Calculations on La<sub>2</sub>PdIrMg<sub>4</sub> (Amm2) with r²SCAN yield a volume of 23 Å³ per atom. Calculations on MgCd<sub>3</sub>Hg<sub>2</sub>Te<sub>6</sub> (P3m1) with MACE-MPA-0 (machine-learned potential) yield a volume of 37 Å³ per atom. With r²SCAN, we obtain for TiRuAl<sub>5</sub> (P4/mmm) a volume of 16 Å³ per atom. Experiment gives In2Se3 (R-3m) a volume of 27.85 Å³/atom (diffraction). With HSE06+D3(BJ), we obtain for In<sub>2</sub>Se<sub>3</sub> (Cm) a volume of 25 Å³ per atom. Calculations on LiNbPtHg (F-43m) with PET-OMat-S (machine-learned potential) yield a volume of 16 Å³ per atom. With PET-OMAD-S (machine-learned potential), we obtain for Cu<sub>2</sub>SnTe<sub>3</sub> (Imm2) (+2% biaxial strain parallel to (010)) a volume of 29 Å³ per atom. Calculations on Cu2CaSiS4 (I-42m) with PET-OMAD-S (machine-learned potential) yield a volume of 19 Å³ per atom. Calculations on TaPt (Pmma) (-2% uniaxial strain along [001]) with GGA-PBEsol yield a volume of 16 Å³ per atom. When Mg2P2O7 (C2/m) is measured, the volume is 10.69 Å³/atom (diffraction). Calculations on thortveitite-type Mg<sub>2</sub>P<sub>2</sub>O<sub>7</sub> with PET-OMat-S (machine-learned potential) yield a volume of 11 Å³ per atom. With HSE12, we obtain for Ta3V2 (Fmmm) a volume of 16 Å³ per atom. With mBEEF, we obtain for Al<sub>4</sub>NAs<sub>3</sub> (Amm2) a volume of 19 Å³ per atom. Calculations on Co<sub>4</sub>PtNi (P6/mmm) (at 12 GPa) with r²SCAN yield a volume of 11 Å³ per atom. Calculations on ordered W<sub>0.5</sub>Mo<sub>0.5</sub>O<sub>3</sub> (R3m) (at 2 GPa) with HSE yield a volume of 14 Å³ per atom. With r²SCAN, we obtain for LiCdN (R3m) a volume of 14 Å³ per atom. Calculations on ScCu2Ga4 (R-3m) with SevenNet-0 (machine-learned potential) (remark: doubtful: it relaxed to a cell whose proportions differ from the given one's by over 8%) yield a volume of 16 Å³ per atom. Calculations on Sc<sub>3</sub>As<sub>2</sub>S (Immm) (-2% biaxial strain parallel to (100)) with PET-MAD-S 1.6 (machine-learned potential) yield a volume of 19 Å³ per atom. With HSE06+D3, we obtain for WSSe (P-6m2) a volume of 19 Å³ per atom. With LDA, we obtain for GeSi7 (Pmm2) a volume of 20 Å³ per atom. With MS2, we obtain for ZrGe (Fm-3m) a volume of 20 Å³ per atom. With LDA, we obtain for CsCl-type PdIn (uniaxial [110] strain of -0.8%) a volume of 17 Å³ per atom. With r2SCAN+D3(BJ), we obtain for SnS<sub>2</sub> (Ibam) a volume of 29 Å³ per atom. With PET-MAD-S 1.6 (machine-learned potential), we obtain for K3Lu3Se4S2 (C2/m) a volume of 27 Å³ per atom. Calculations on CsAgPo (P4/nmm) (+2% biaxial strain parallel to (001)) with GGA-PBEsol yield a volume of 37 Å³ per atom. Calculations on K<sub>2</sub>Sb<sub>2</sub>SSe<sub>3</sub> (P1) with GAM yield a volume of 36 Å³ per atom.